MACE-MPA-0 (machine-learned potential) predicts that BSiPN4 (R3) has a softest optical mode frequency at q = 0 (negative if unstable) of 148.1 1/cm.
PET-OMAD-S (machine-learned potential) predicts that Sn2Ni2ScLa (P-3m1) has a softest optical mode frequency at q = 0 (negative if unstable) of 76.61 1/cm.
BLYP predicts that Ga3AgSc2 (Pmm2) (at p = 4 GPa) has an average volume per atom of 18.4 Å^3/atom.
PET-OMat-S (machine-learned potential) predicts that ordered Cd0.6Zn0.4Te (R3m) (+3% strain applied along the [11-20] axis) has an average volume per atom of 34.0 Å^3/atom.
rSCAN predicts that ordered CdS0.5Se0.25Te0.25 (I-42m) has a conduction-band effective mass of 0.11 m_0.
HISS predicts that Pb3HgS2Te2 (Cm) has an average volume per atom of 33.5 Å^3/atom.
PBEsol predicts that ordered Cs0.5K0.5Br0.5I0.5 (R3m) has an average volume per atom of 44.6 Å^3/atom.
MS0 predicts that Sn3Tl3Sr2BaH3 (R3) (remark: doubtful: it includes the strain energy of another functional's geometry) has an enthalpy of formation of -0.40 eV/atom.
MACE-MPA-0 (machine-learned potential) predicts that Rh2W5Ta (P-4m2) has an average volume per atom of 15.6 Å^3/atom.
PBEsol predicts that RbMgSbCl6 (P312) has an average volume per atom of 31.2 Å^3/atom.
HSE06+BSE predicts that PbTiScNaO6 (R3) has a binding energy of the lowest Q = 0 exciton of 0.523 eV, a spectral position of the lowest-energy bright exciton of 3.222 eV and a n_BSE(589 nm) of 2.449.
N12 gives vacancy-ordered double perovskite SnCs2Br6 an average volume per atom of 38.3 Å^3/atom.
HSE06 predicts that Cd2Sc (P6/mmm) has an enthalpy of formation of -0.27 eV/atom.
PBEsol gives CdHgO2 (R-3m) an enthalpy of formation of -0.73 eV/atom.
r2SCAN+SOC predicts that PbRb4P2 (R-3m) has an average volume per atom of 42.7 Å^3/atom.
rVV10 gives AlClBrI (P21/m) (remark: without LO-TO splitting) a maximum zone-center phonon frequency (no LO-TO splitting) of 516 1/cm.
rev-vdW-DF2 predicts that Ni2AgMo (I4/mmm) has a DOS near EF (about ±0.2 eV) of 1.098 states/eV per atom and an average electron speed at the Fermi level of 2.014 10⁵ m/s.
PET-OMAD-S (machine-learned potential) predicts that Cd5MgS2Te4 (P3m1) (remark: without LO-TO splitting) has a maximum zone-center phonon frequency (no LO-TO splitting) of 348 1/cm.
r²SCAN predicts that InCd2AgSe4 (Cm) has a calculated direct gap Eg,dir of 0.195 eV.
HSE06 gives Ag2RbPS4 (I-42m) a conduction-band effective mass of 0.26 m_0.
r2SCAN+D3(BJ)-ATM gives Y4Ca2SO7 (R3m) (same cell size and shape as Ca2In4SO7) a softest optical mode frequency at q = 0 (negative if unstable) of 46.71 1/cm, an average ε∞ of 3.914, an orientationally averaged refractive index in the long-wavelength limit of 1.978 and a birefringence n∥ − n⊥ relative to the optic axis of 0.016.
HSE06+D3(BJ) predicts that 2H-SnS2 (P-3m1) has a calculated direct gap Eg,dir of 2.880 eV. Experiment gives it a smallest direct gap of 2.88 eV (CdI2 type (C6), direct transition, optical absorption).
DD-r2SCANH gives Cs2TeI6 (Fm-3m) a calculated direct gap Eg,dir of 2.865 eV.
TM gives Ta3CN2 (P-62m) an average volume per atom of 11.0 Å^3/atom.
SevenNet-0 (machine-learned potential) gives Pt2Rh3Ca2B4 (Fmmm) a GH of 41.04 GPa, a Young's modulus E in the Hill approximation of 113.8 GPa, a ν_VRH of 0.387, a speed of sound (longitudinal, polycrystalline) of 5.061 km s⁻¹, a vt (polycrystal) of 2.175 km s⁻¹ and a Debye temperature from elastic constants of 301.4 K.
PBEsol predicts that CuZr2P (Amm2) (remark: without LO-TO splitting) has a maximum zone-center phonon frequency (no LO-TO splitting) of 353 1/cm.
PBEsol gives HgSn5Se6 (C2/m) a softest optical mode frequency at q = 0 (negative if unstable) of 33.65 1/cm.
SG4 gives α-quartz GeO2 (P3121) (+3% biaxial strain in the (0001) plane) an average volume per atom of 14.4 Å^3/atom. In the lab, unstrained GeO2 (P3121) shows a volume of 13.54 Å³/atom (298 K, diffraction).
r2SCAN+D3(BJ)-ATM gives VAlO4 (F-43m) an average volume per atom of 20.9 Å^3/atom.
PBEsol predicts that Sn2ZnBeAs4 (I-4) has a conduction-band effective mass of 0.04 m_0.
r²SCAN predicts that tetragonal zircon BiVO4 (I41/amd) has a C44 of 36.99 GPa, a ν_VRH of 0.363, a speed of sound (longitudinal, polycrystalline) of 5.306 km s⁻¹, a vt (polycrystal) of 2.458 km s⁻¹ and a Debye temperature from elastic constants of 339.1 K.
r²SCAN predicts that TaB (Cmcm) has a cell length a of 3.277 Å, a b of 8.687 Å, a c lattice constant of 3.155 Å, a theoretical density of 14.18 g/cm^3, a ⟨dNN⟩ of 2.141 Å and a smallest first-neighbour distance of boron of 1.890 Å. In experiments on it, a = 3.279, b = 8.67, c = 3.155 Å (polycrystal, X-ray diffraction, on the paper's own axes) and the density is 14.19 g/cm³ (orthorhombic, theoretical density from lattice).